First-principles data

formula	space group	expt.	method	result
scheelite LiGdF$_4$	-	-	vdW-DF2	lattice constant a 5.302 Å; lattice constant c 11.212 Å
strontium tin selenide (Sr$_2$SnSe$_5$)	P2$_1$2$_1$2	a = 12.057, b = 16.583, c = 8.639 Å (293 K, diffraction, on the paper's own axes)	LAK	lattice constant a 12.297 Å; lattice constant b 17.029 Å; lattice constant c 8.832 Å